Computed values

2H-tungsten ditelluride in P63/mmc, ultrathin sheet, 3 layers; rev-vdW-DF2; electron affinity 3.92 eV
InSb3Te6 in Cm; PBE+D3(BJ); volume 30.9 Å³/atom
CuNi3 in Pm-3m; DFT (PBE) (remark: doubtful); largest spin moment on one atom 0.505 μB
ordered Si0.5Ge0.5(11-20) surface in P3m1, 6.0 Å film, hydrogen-capped; DFT-LDA; ionization potential 4.80 eV
BeZnO2 in P3m1, B substituting for Be, 1 in 9; PBE+D3(BJ) (remark: doubtful: it includes the strain energy of another functional's geometry); substitution energy 2.80 eV
Ti3WAl8 in Amm2, neutral Al vacancy (next to 8 Al, 2 Ti and 2 W), 36-atom cell, from the pure elements; PET-MAD-S 1.6 (machine-learned potential); formation energy 1.55 eV
bcc indium(110) surface, 13.1 Å film; PW91 (remark: doubtful); density of states within about 0.2 eV of the Fermi level 0.538 states/eV per atom
ScInO3 in R32; TPSS; electron effective mass 0.34 m_e
iron palladium(10-10) surface in R-3m, 5.4 Å film; DFT (PBEsol); surface energy 2.01 J/m2
ordered W0.6Mo0.4(010) surface in Fmmm, 8.9 Å film; vdW-DF2 (remark: doubtful: it includes the strain energy of another functional's geometry); surface energy 2.60 J/m2
Sn2GeSeTe2 in P3m1; HSE06@PBE; computed smallest direct gap 0.586 eV
hcp Ru in P63/mmc, (0001) surface, 10.7 Å film; DFT-LDA; density of states within about 0.2 eV of the Fermi level 1.125 states/eV per atom
Ca2MgCdN2I2 in Cmm2, neutral Mg-on-Cd antisite, 32-atom cell; DFT (PBEsol); computed widest gap near the Fermi level 0.582 eV; computed gap between filled and empty levels 0.582 eV
WMo2VS8 in Cm, neutral W-on-Mo antisite (site 1 of 2), 24-atom cell, from the pure elements; optB88-vdW (remark: doubtful: it includes the strain energy of another functional's geometry); formation energy 0.22 eV
Ti2HfCN2 in C2; r2SCAN+SOC; density of states within about 0.4 eV of the Fermi level 0.345 states/eV per atom
α-lithium gallate(11-20) surface, 7.2 Å film; DFT-LDA; computed band gap 2.54 eV [experimental value: bulk LiGaO2 (Pna21): band gap = 5.6 eV (powder, optical band gap)]